PdSn [Pnma], (001) surface plane, 12.6 Å thick layer | GGA-PBEsol | surface energy σ: 1.2 J m⁻²
MgZn$_{5}$O$_{6}$ [Cm], silver on the zinc site (Ag$_\text{Zn}$) (site 5 of 5), substituted fraction x = 1/15 | r²SCAN | ΔE$_{sub}$: 4.2 eV
SrCu$_{2}$O$_{3}$ [Cmmm] | GGA-PBEsol | E$_{form}$: -1.4 eV atom⁻¹
RbGeCl3 [P21/m], (100) surface, 21.9 Å film | PBE+D3(BJ) | ionization potential: 5.6 eV
MgAg$_{3}$, (111) film, ca. 9 Å thick | GGA-PBEsol (remark: doubtful) | density of states within about 0.2 eV of the Fermi energy: 0.479 states/eV per atom
MgZnO2 [P4/mmm] | HSE06@PBE | calculated E$_{g}$^dir: 4.899 eV [lab value: MgZnO2 (alloy, P63mc): band gap = 4.5 eV (film)]
Ca3MgCl8 [C2/m] | PBE+D3 (remark: doubtful: it includes the strain energy of another functional's geometry) | enthalpy of mixing ΔH$_{mix}$ from the P$\bar{3}$m1 end members MgCl$_{2}$ and CaCl$_{2}$: 15.43 meV atom⁻¹
ZrOS [P213] | GGA-PBE | Hill shear modulus: 52.40 GPa | Young's modulus E in the Hill approximation: 138.7 GPa | C11: 199.2 GPa | C12: 97.12 GPa | C44: 53.32 GPa | Poisson's ratio ν$_{H}$ in the Hill approximation: 0.324